First-principles data

- rutile CrO2: PBEsol average volume per atom 9.3 Å³/atom; vs experiment: volume 9.50 Å³/atom (diffraction)
- MgAgPt in Imma: PBE mean density of states in a window of roughly ±0.4 eV centred on EF 0.404 states/eV per atom
- SnPbGe2 in Pm: PBEsol formation enthalpy 0.19 eV/atom
- Au3Sc in P6_3/mmc, neutral vacancy on the gold sublattice (V_Au), supercell size: 24 atoms, chemical potential limit: Au-rich: MACE-MPA-0 (machine-learned potential) formation enthalpy 0.96 eV
- BiCuCe in F-43m: PBE+D4 total magnetic moment per atom 0.32 Bohr magnetons per atom
- LiNaS2 in C2/m: PET-OMat-S (machine-learned potential) average volume per atom 19.2 Å³/atom
- TaFeO4 in C2/m: PBE total magnetic moment per atom 0.83 Bohr magnetons per atom
- Ti2CN(110) in P4/mmm, slab thickness = 4.2 Å: PBEsol mean NN distance 2.056 Å, distance between the top and bottom atomic planes of the slab 2.205 Å, minimum atomic pair distance r_min 2.021 Å
- Mg3La in Fm-3m, (110) surface, 5.3 Å film: r2SCAN work function φ 3.38 eV
- AlGaInSb3(010) in Imm2, slab thickness = 8.9 Å: PBEsol surface formation energy 0.52 J/m^2
- 6H-ZnS(10-10), slab thickness = 10.9 Å: PBEsol surface formation energy 0.88 J/m^2
- AgO4I in I-42m, (100) surface, 13.0 Å film: RPBE ionisation energy 6.48 eV
- B2 CoHf(110) in Pm-3m, slab thickness = 11.1 Å: PBEsol mean NN distance 2.599 Å, distance between the top and bottom atomic planes of the slab 8.805 Å, minimum atomic pair distance r_min 2.489 Å
- Sb4Se3Te3, tellurium-site bismuth (Bi_Te) (site 2 of 3) in a sheet, 16.7% Bi-doped: r2SCAN+D3(BJ) (remark: doubtful) work function φ 4.91 eV
- TaHfSi(110) in Fmmm, slab thickness = 4.5 Å: LDA (remark: doubtful: it includes the strain energy of another functional's geometry) surface formation energy 2.46 J/m^2
- pyrochlore Mn2Y2O7, neutral vacancy on the manganese sublattice (V_Mn), supercell size: 44 atoms, reference: pure elements: PBEsol formation enthalpy 9.81 eV